[DFT (PBEsol)] Mg2Ta2O7(010) slab (P-1), 10.3-Å-thick slab: IP = 6.71 eV
[hybrid DFT (HSE06)] TaNb2Mo3(010) slab (Cmmm), 4.6-Å-thick slab: work function Φ = 4.64 eV
[DFT (PBEsol)] DyIr2Si2 (I4/mmm): average DOS within approximately ±0.4 eV of the Fermi level = 1.107 states/eV per atom, spin polarisation of the electronic states near the Fermi level = -71.74 %, maximum spin magnetic moment on a single atom = 4.705 μB; vs measured: ordered moment 10 μB (for Dy, neutron diffraction and Mössbauer study)
[DFT (r2SCAN)] InAl2Ga3PAs5 (Cm): calculated band gap = 1.12 eV
[r2SCAN+SOC] Sc3Ir6Al2Ga19 (P1), intermediate pair configuration: average DOS within approximately ±0.4 eV of the Fermi level = 0.390 states/eV per atom
[hybrid DFT (HSE06)] Cs2MoOBr5(100) slab (I4mm), 3.7-Å-thick slab: surface energy γ = 0.10 J m⁻²
[MS1] Ru2PtAg (Cm), neutral Ru_Pt center, 36-atom supercell, elemental reference states (remark: doubtful: it includes the strain energy of another functional's geometry): formation enthalpy = 0.56 eV
[SCAN] AgHg2AlS4 (I-42m), Pb_Ag center, sublattice concentration 1/5: calculated widest DOS gap near the Fermi level EF = 0.819 eV, calculated occupied-unoccupied gap = 0.000 eV